Computed values

Within LDA (VWN), tetragonal ordered PbS0.5Se0.5 in P4/nmm (remark: doubtful: the gap is so narrow that the bands may be inverted) is found to have an average electron effective mass of 0.12 m0.
orthorhombic Al2B2N3P in Amm2 (in the Ga2B2N3P lattice) was studied in DFT-PBEsol, where its mean nearest-neighbor separation equals 1.776 angstrom and its mean Al-site bond distance (CN = 4) equals 1.989 angstrom.
monoclinic Bi2AuMg4Sb3 in Pm (ε_[100] = -1.2%, uniaxial) was studied in DFT-PBE, where its maximum distance from Au to its first-shell neighbors equals 2.774 angstrom and its average strain perpendicular to the loading direction equals 0.319 %.
Within GFN1-xTB (tight binding), WZ InAs (+2.25% shear, axes [1-100] and [11-20]) is found to have a strain-induced change in total energy of 0.651 meV per atom and a shearing stress (τ) of 0.323 GPa.
Within HSE06@PBE, trigonal In4Te2SeS in P3m1 is found to have a calculated smallest valence-to-conduction band gap at the same k-point of 0.742 eV.
Within PET-OMat-S (machine-learned potential), Ta3B2Si in P-3m1 is found to have an atomic volume of 13.7 A^3/atom.
Sr2ZrSnO6 in P4/mmm was studied in DFT-PBEsol, where its c33 equals 319.2 GPa and its c44 equals 78.40 GPa.
Within DFT-PBE, monoclinic Pt2SSe2Te in Pm is found to have a density of states within about 0.2 eV of the Fermi energy of 0.258 states/eV per atom.
Within DFT-r2SCAN, hexagonal LiMgP in P-62m is found to have an average electron effective mass of 0.31 m0.
orthorhombic SnSi5 in Imm2 was studied in PET-OMAD-S (machine-learned potential), where its atomic volume equals 22.0 A^3/atom.
Within DFT (LDA), hexagonal MoWV2S8 in P-6m2 (ε_biax = +1.5% in the (0001) plane, all other strains zero) (remark: doubtful) is found to have a strain-induced change in total energy of 6.800 meV per atom and a ⟨σ_∥⟩ (tension positive) of 4.222 GPa.
Y3PbC in Pm-3m was studied in DFT-PBEsol, where its density of states within about 0.2 eV of the Fermi energy equals 0.465 states/eV per atom.
Within DFT-PBEsol, monoclinic Ge4S2SeTe in C2/m is found to have an atomic volume of 21.2 A^3/atom.
Within HSE06@PBE, PbCdGeS4 in I-4 (+2.4% biaxial strain in the (001) plane) is found to have a calculated bandgap of 2.86 eV.
Within PET-OMat-S (machine-learned potential), rhombohedral Al2TiBiO6 in R3 is found to have a lowest zone-centre optic mode frequency (negative when imaginary) of 123.5 cm⁻¹.
orthorhombic NiMnAs in Pnma was studied in DFT-PBE, where its magnetization M equals 0.00 μB per atom.
Within MACE-MPA-0 (machine-learned potential), cubic PtSi in F-43m is found to have an atomic volume of 19.7 A^3/atom. In the lab, PtSi (Pnma) shows a volume of 14.95 Å³/atom (diffraction).
Within PET-OMAD-S (machine-learned potential), orthorhombic W2NbTaSi8 in Cmmm (ordered Cmmm structure with 50% unlike-atom pairs) is found to have an isotropic shear modulus μ (Hill approximation) of 138.2 GPa, an aggregate Young's modulus Y (VRH) of 333.7 GPa, a highest Γ-point phonon frequency of the simulation cell of 392.3 cm⁻¹ and an energy relative to the Cmm2 ordering with 50% unlike pairs of 1.401 meV per atom.
MnHgO2 in P63/mmc was studied in PBE+U, where its cell length a equals 3.001 angstrom and its c lattice constant equals 29.81 angstrom.
hexagonal Ge4AlInN2 in P-6m2 was studied in DFT-r2SCAN, where its density of states within about 0.2 eV of the Fermi energy equals 0.268 states/eV per atom.
Within DFT-PBE, orthorhombic Pb2MgS2Se in Imm2 ((100) in-plane biaxial strain of +1.5%) is found to have a maximum distance from Pb to its first-shell neighbors of 3.179 angstrom and an ε_⊥ (normal to the (100) plane) of -0.963 %.
Within GFN1-xTB (tight binding), Ga4Al4P3As5 in Pm (-0.8% uniaxial strain along [010]) is found to have a strain-induced change in total energy of 0.413 meV per atom and a uniaxial stress (+ tensile, − compressive) of -0.747 GPa.
hexagonal MoZrN2 in P-6m2 was studied in DFT (LDA), where its atomic volume equals 10.5 A^3/atom.
hexagonal Pt6Ge2Si in P-6 was studied in SCAN, where its density of states within about 0.2 eV of the Fermi energy equals 0.183 states/eV per atom.
alpha-Si3N4 (ε_[0001] = -1%, uniaxial) was studied in DFT-PBEsol, where its average electron effective mass equals 0.68 m0. Measurements on Si3N4 (amorphous) find an electron mass of 0.5 m_e (film, approximate value).
Within DFT-PBE, Li2SrGa2 in I4/mmm (+3% biaxial strain in the (001) plane, other dimensions held) is found to have a density of states within about 0.2 eV of the Fermi energy of 0.318 states/eV per atom, a strain-induced change in total energy of 8.212 meV per atom and a ⟨σ_∥⟩ (tension positive) of 1.785 GPa.
Within DFT-PBEsol, tetragonal ordered Cd0.5Hg0.5O in P4/mmm (ε_[100] = +2.25%, uniaxial) is found to have an atomic volume of 13.7 A^3/atom. Experiment gives unstrained Cd0.5Hg0.5O (C2/m) a volume of 15.04 Å³/atom (diffraction).
Within PET-OMAD-S (machine-learned potential), In2AuP3 in P3m1 is found to have an isotropic shear modulus μ (Hill approximation) of 16.65 GPa, an aggregate Young's modulus Y (VRH) of 46.48 GPa, a c11 of 112.8 GPa, a c12 of 60.15 GPa, a c13 of 54.24 GPa and a c33 of 108.2 GPa.
monoclinic Ge8S3Se3Te2 in Pm was studied in revTPSS, where its average electron effective mass equals 0.27 m0.
monoclinic Bi2In2Ni3 in C2/m ((010) in-plane biaxial strain of -1.2%) was studied in DFT-PBEsol, where its maximum distance from Ni to its first-shell neighbors equals 2.772 angstrom and its ε_⊥ (normal to the (010) plane) equals 1.154 %.
Within optB88-vdW, rutile RuO2 is found to have a lowest zone-centre optic mode frequency (negative when imaginary) of 162.4 cm⁻¹.
Within PBE+U, Mn3VTaO9 in P21 is found to have an E_form of -2.35 eV per atom.